Calculated properties

PBEsol predicts that HgCd4Se5 (space group No. 82) has a volume of 28.4 Å³/atom. r²SCAN predicts that KRbC2O2 (space group No. 63) (+3% [010] uniaxial strain) has a volume of 17.8 Å³/atom. HSE06 gives Sn4Ge4SeSTe6 (space group No. 6) (-2% biaxial strain parallel to (001)) a volume of 28.2 Å³/atom. PBEsol predicts that PdPt3Fe4 (space group No. 47) has a volume of 13.4 Å³/atom. r²SCAN+rVV10 predicts that Mo5Cr2 (space group No. 12) has a volume of 14.4 Å³/atom. PET-OMat-S (machine-learned potential) predicts that Nb3TaAs4 (space group No. 11) (P = 3 GPa) has a volume of 18.1 Å³/atom. PBEsol predicts that Hf5Se4 (space group I4/m) has a volume of 20.5 Å³/atom. r²SCAN+D3(BJ) predicts that hcp In (space group No. 194) has a volume of 25.8 Å³/atom. In the lab, In (I4/mmm) shows a volume of 25.49 Å³/atom (diffraction). PBEsol gives CdCu2Pd4Y (space group No. 166) a volume of 15.7 Å³/atom. r²SCAN+D3(BJ) gives C10H14O4Pt (space group No. 2) a volume of 9.1 Å³/atom. Experiment gives C10H14O4Pt (P-1) a volume of 9.54 Å³/atom (200 K, diffraction). PBEsol gives SnCu4Sr (space group No. 216) a volume of 16.2 Å³/atom. PBEsol predicts that Co4Ir2MoW (space group No. 38) (+0.5% biaxial strain parallel to (001)) has a volume of 12.4 Å³/atom. HSE06 gives LaAu2Li2 (space group I4/mmm) (-1.6% biaxial strain in the (001) plane) a volume of 21.1 Å³/atom. r²SCAN gives Cr3MoNbC2 (space group No. 8) a volume of 10.7 Å³/atom. PBEsol predicts that GaBiSO6 (space group No. 149) has a volume of 11.3 Å³/atom. PET-OMat-S (machine-learned potential) predicts that CoMn5 (space group No. 189) has a volume of 10.6 Å³/atom. PBEsol predicts that NiCd6 (space group R-3m) has a volume of 18.7 Å³/atom. HSE06 gives Sc3Te2Se2 (space group No. 12) a volume of 25.2 Å³/atom. r²SCAN gives AlInS2 (space group No. 8) a volume of 24.8 Å³/atom. HSE12 predicts that W4CrSc (space group No. 8) (P = 1.5 GPa) has a volume of 15.7 Å³/atom. PET-OMat-S (machine-learned potential) predicts that Ga4InP2As3 (space group No. 44) (-2% [010] uniaxial strain) has a volume of 23.3 Å³/atom. r²SCAN predicts that InNi8Ca3 (space group No. 160) (P = 15 GPa) has a volume of 13.2 Å³/atom. r²SCAN+D3(BJ)+SOC gives C28H10F8Se4 (space group No. 14) a volume of 11.7 Å³/atom. r²SCAN predicts that TaNb2SiGe5 (space group No. 5) (+2.4% biaxial strain parallel to (001)) has a volume of 16.5 Å³/atom.